DFT results

SnSi$_5$N$_8$ (Pm) | HSE | calculated E$_g$: 4.56 eV
gamma-InSe, at a pressure of 3 GPa | PBEsol on HSE06 bands + SOC | isotropic average of the electron mobility at T = 300 K: 1399 cm² V⁻¹ s⁻¹ | 300 K electron mobility parallel to the basal plane: 1128 cm² V⁻¹ s⁻¹ | c-axis component of the electron mobility tensor at 300 K: 1939 cm² V⁻¹ s⁻¹ | hole mobility μ$_h$ at 300 K (averaged over directions): 159.9 cm² V⁻¹ s⁻¹ | mobility of holes parallel to the basal plane at T = 300 K: 43.22 cm² V⁻¹ s⁻¹ | c-axis hole mobility at 300 K: 393.2 cm² V⁻¹ s⁻¹; vs experiment: InSe (R3m): electron mobility = 1390 cm²/(V s) (3.2e+14 carriers per cm³, in the basal plane, 295 K, Hall mobility, Hall effect); InSe (phase not stated) at ambient pressure: hole mobility = 5 cm²/(V s)
CsScO$_2$ (P4/nmm) | PET-OMAD-S (machine-learned potential) | modulus of rigidity (Hill average): 22.74 GPa | E$_{VRH}$: 56.86 GPa | elastic modulus C$_{11}$: 92.87 GPa | elastic modulus C$_{12}$: 54.16 GPa | elastic modulus C$_{13}$: 30.15 GPa | elastic modulus C$_{33}$: 27.06 GPa
HgCd$_4$Se$_4$Te (Imm2), lattice fixed to that of HgZn$_4$Se$_4$Te | PET-OMAD-S (machine-learned potential) | lowest q = 0 optical phonon frequency ν$_{opt}$ (minus sign if imaginary): -43.32 cm⁻¹
ZnHg$_3$S$_3$Te (Pmn2$_1$) | PET-OMat-S+D3(BJ) (machine-learned potential) (remark: without LO-TO splitting) | highest-frequency Γ mode without LO–TO splitting: 298 cm⁻¹
famatinite Cu$_3$SbS$_4$, (100) in-plane biaxial strain of +2.4% | PET-MAD-S 1.6 (machine-learned potential) | cell volume per atom: 19.7 Å³/atom; vs experiment: unstrained Cu3SbS4 (I-42m): volume = 19.49 Å³/atom (diffraction)
Pb$_4$S$_3$Te (R3m) | HISS+SOC (remark: doubtful: it relaxed to a cell whose proportions differ from the given one's by over 8%) | calculated E$_g$: 0.86 eV
CdHg$_4$SeTe$_4$ (R3m), (11-20) in-plane biaxial strain of +4.5% | r²SCAN | cell volume per atom: 36.0 Å³/atom
ScAu$_2$Sb (I4/mmm) | HISS | D(E) averaged from about 0.2 eV below to about 0.2 eV above E$_F$: 0.308 states/eV per atom | mean carrier speed at the Fermi energy: 9.518 10⁵ m/s
Y$_3$Ni$_2$Au (P4/mmm) | DFT-LDA (remark: doubtful: it includes the strain energy of another functional's geometry) | formation energy from the elements: -0.54 eV/atom
ZrSnS2Se2 (P-3m1) | rVV10 | modulus of rigidity (Hill average): 21.44 GPa | E$_{VRH}$: 53.83 GPa | elastic modulus C$_{11}$: 108.8 GPa | elastic modulus C$_{12}$: 29.37 GPa | elastic modulus C$_{13}$: 14.80 GPa | elastic modulus C$_{33}$: 39.28 GPa
Mg$_2$CuGaSe$_4$ (I-42m), uniaxially strained by +0.8% along [110] | r²SCAN | lowest q = 0 optical phonon frequency ν$_{opt}$ (minus sign if imaginary): 67.69 cm⁻¹ | ⟨ε$_∞$⟩: 6.138 | n$_∞$ (orientational average): 2.478